DFT results

[DFT (PBEsol)] Ni4AlAs3 (nickel aluminum arsenide) [P-6m2]: length of lattice vector a = 3.611 Å, lattice constant c = 9.748 Å, ρ_calc = 7.340 g/cm^3, mean nearest-neighbour distance = 2.388 Å, shortest Ni–neighbor distance in the first coordination shell = 2.359 Å, maximum distance from Ni to its first-shell neighbors = 2.474 Å
[MACE-MPA-0 (machine-learned potential)] FeMoPAs [P3m1]: formation energy = -0.34 eV atom⁻¹
[DFT (r2SCAN)] α-quartz GeO2 [P3221] (remark: without LO-TO splitting): ω_max(Γ) = 944 cm-1 [measured: highest zone-centre phonon 960 cm⁻¹ (Raman)]
[DFT (LDA)] K2LiSbI6 [Fm-3m]: conduction-band effective mass = 0.32 mₑ
[DFT (PBEsol)] PbCdGeS4 [I-4]: calculated energy gap = 1.96 eV
[SevenNet-0 (machine-learned potential)] In-Sn compound In3Sn2 [Fmmm] (remark: doubtful: it relaxed to a cell whose proportions differ from the given one's by over 8%): average volume per atom = 27.5 Å^3/atom
[DFT (PBEsol)] Au-Zn compound Au3Zn [R-3m]: electronic DOS in a window of about ±0.2 eV centered on the Fermi energy = 0.284 states/eV per atom, mean Fermi speed = 10.41 10⁵ m/s, GH = 31.66 GPa, Young's modulus (Voigt–Reuss–Hill average) = 89.09 GPa, single-crystal elastic constant C11 = 210.2 GPa, single-crystal elastic constant C12 = 141.3 GPa
[LAK] CaMgNH [I-4m2]: calculated energy gap = 1.84 eV
[DFT (PBEsol)] Al2GaPAs2 [Immm], at 2 GPa: electronic DOS in a window of about ±0.2 eV centered on the Fermi energy = 0.389 states/eV per atom
[revPBE] YInAlN3 [P4mm], at 12 GPa: calculated energy gap = 0.00 eV
[r2SCAN+rVV10] SnGeS2 [P1] (remark: doubtful: it includes the strain energy of another functional's geometry): formation energy = -0.44 eV atom⁻¹
[PBE+U] Li2CoO2F [P-3m1]: average volume per atom = 8.2 Å^3/atom